Sn2SSe3 (C2) by LDA (remark: doubtful: it relaxed to a cell whose proportions differ from the given one's by over 8%) -> lowest optical-branch frequency at the BZ center (negative for an imaginary mode) 26.86 cm-1
L12 Pt3In, (111) plane strained biaxially by -0.8% by r2SCAN-L -> atomic volume 16.5 Å3/atom; vs measured: unstrained Pt3In (Pm-3m): volume 15.86 Å³/atom (diffraction)
TiVCo2Bi2 (P-4m2) by PET-OMat-S (machine-learned potential) -> K0 122 GPa
TlGaO2Cl2 (C2/c) by SCAN+rVV10 (remark: doubtful) -> mh* (harmonic average over directions) 1.871 m0
Ca2Pt3Zn (R-3m) by PET-OMAD-S (machine-learned potential) -> lowest optical-branch frequency at the BZ center (negative for an imaginary mode) 71.35 cm-1
Lu2PtAl3 (R-3m) by HSEsol -> theoretical energy band gap 0.00 eV
HfTi2C3 (P-3m1), at 15 GPa by PBEsol -> atomic volume 12.0 Å3/atom
Al6N5As (P31m) by SevenNet-0+D3(BJ) (machine-learned potential) -> G_VRH 66.75 GPa, E_VRH 176.8 GPa, second-order elastic constant C11 258.1 GPa, second-order elastic constant C12 133.9 GPa, second-order elastic constant C13 104.3 GPa, second-order elastic constant C33 308.4 GPa